[AM05] Zn5S3Se2 (R3m) (remark: doubtful: it includes the strain energy of another functional's geometry): ΔHf = -0.70 eV atom⁻¹
[GGA-PBEsol] cubic K2 O6 Sn1 W1 (Fm-3m): ΔHf = -2.06 eV atom⁻¹
[DFT-LDA] trigonal In1 Ni1 Sn1 (P3m1): ΔHf = 0.03 eV atom⁻¹
[GGA-PBEsol] triclinic As3 Nb4 P1 (P1), P1-type order, 50% pairs of dissimilar atoms: ΔHf = -0.84 eV atom⁻¹
[GGA-PBE] eta-MgZn2 (P63/mmc) (remark: doubtful: it includes the strain energy of another functional's geometry): ΔHf = -0.13 eV atom⁻¹ [lab value: formation enthalpy = -32.7 kJ/mol (298 K, tin solution calorimetry)]
[GGA-PBEsol] LuCl3 (P63/m): ΔHf = -2.23 eV atom⁻¹ [lab value: LuCl3 (C2/m): formation enthalpy = -226 kcal/mol, or -2.45 eV/atom (298 K, critical evaluation of experiments)]
[GGA-PBE] LiPbN (P42/mmc): ΔHf = 0.23 eV atom⁻¹
[DFT-LDA] monoclinic Hf1 Li2 O6 W1 (C2) (remark: doubtful: it includes the strain energy of another functional's geometry): ΔHf = -2.82 eV atom⁻¹